DFT results

r2SCAN predicts that tetragonal HfO2(100) [P4_2/nmc, No. 137] (5.4 Å thick film) has a valence band maximum below the vacuum level of 4.98 eV. PBEsol predicts that alpha-PbO2(100) [Pbcn, No. 60] (7.6 Å thick film) has a valence band maximum below the vacuum level of 7.78 eV. r2SCAN gives the (001) surface of KSbS2 [C2/c] (5.8 Å film) a valence band maximum below the vacuum level of 5.00 eV. LDA gives a 2D sheet of tetradymite-type Sb2SeTe2 (1 ML) a valence band maximum below the vacuum level of 5.15 eV. PBEsol+D3 gives CuPt-ordered GaP0.5As0.5(11-20) [R3m, No. 160] (4.0 Å thick film) a valence band maximum below the vacuum level of 5.40 eV. PBE0@PBE gives hexagonal CsCdBr3(10-10) (19.8 Å thick film) a valence band maximum below the vacuum level of 6.96 eV. r2SCAN predicts that CuPt-type In0.5Al0.5P(11-20) (8.1 Å thick film) has a valence band maximum below the vacuum level of 5.79 eV. Measurements on Bi2Te3 (R-3m) find an ionisation energy of 5.3 eV (photoemission threshold). PBEsol gives a 2D sheet of tellurobismuthite (Bi2Te3) (1 ML) a valence band maximum below the vacuum level of 5.42 eV. Measurements on the (110) surface of CdTe (F-43m) find an ionisation energy of 5.8 eV ((110) face). revPBE+D3 gives the (110) surface of zinc-blende CdTe [F-43m] (13.6 Å film) a valence band maximum below the vacuum level of 5.11 eV. Experiment gives AlN (P63mc) an ionisation energy of 9.5 eV (air-exposed epitaxial film, unchanged after sputter and anneal, synchrotron ARUPS). r2SCAN predicts that the (110) surface of AlN [F-43m] (7.7 Å film) has a valence band maximum below the vacuum level of 5.64 eV. r2SCAN gives monoclinic InGaO3(001) [C2/m, No. 12] (11.8 Å thick film) a valence band maximum below the vacuum level of 6.76 eV. PBEsol gives the (001) surface of theta-Al2O3 [C2/m] (5.5 Å film) a valence band maximum below the vacuum level of 6.62 eV. When the (110) surface of InP (F-43m) is measured, the ionisation energy is 5.69 eV (zincblende, (110) face, 300 K, photoemission). PBE+D3(BJ) predicts that the (110) surface of zinc-blende InP [F-43m] (8.4 Å film) has a valence band maximum below the vacuum level of 5.24 eV. AM05 gives the (100) surface of SrZnNF [P4/nmm] (3.7 Å film) a valence band maximum below the vacuum level of 2.99 eV. PBE predicts that tetragonal ZrSiO4(100) [I-4m2, No. 119] (5.6 Å thick film) has a valence band maximum below the vacuum level of 5.98 eV. In the lab, In2O3 (Ia-3) shows an ionisation energy of 8.15 eV. PBE0+D3(BJ) gives monoclinic In2O3(100) [C2/m, No. 12] (6.4 Å thick film) a valence band maximum below the vacuum level of 7.88 eV. As measured, SiO2 (amorphous) has an ionisation energy of 9.4 eV. LDA predicts that the (001) surface of alpha-cristobalite SiO2 [P41212] (5.3 Å film) has a valence band maximum below the vacuum level of 8.22 eV. PBE predicts that a (010) thin film of Ga2AlNP2 (around 7 Å in thickness, indices relative to the ordered structure's axes) has a valence band maximum below the vacuum level of 5.53 eV. Measurements on the (111) surface of Cu2O (Pn-3m) find an ionisation energy of 5.78 eV ((111) face, 90 K, 6 eV laser photoemission). PBEsol predicts that the (111) surface of Cu2O [Pn-3m] (4.9 Å film) has a valence band maximum below the vacuum level of 5.24 eV. PBEsol gives monoclinic ScB2N3(110) [C2/m, No. 12] (7.6 Å thick film) a valence band maximum below the vacuum level of 5.00 eV. PBE+D3(BJ) gives a sheet of WMoS4 [Cm] (2 layers) (remark: doubtful) a valence band maximum below the vacuum level of 5.35 eV. HSE06 predicts that a sheet of Pt3Se5S (remark: doubtful) has a valence band maximum below the vacuum level of 6.36 eV. r²SCAN+rVV10 predicts that a 2D sheet of Bi3SbTe6 (remark: doubtful) has a valence band maximum below the vacuum level of 5.39 eV. In experiments on AlAs (F-43m), the ionisation energy is 6 eV. PBE gives WZ AlAs(10-10) (17.4 Å thick film) a valence band maximum below the vacuum level of 5.20 eV.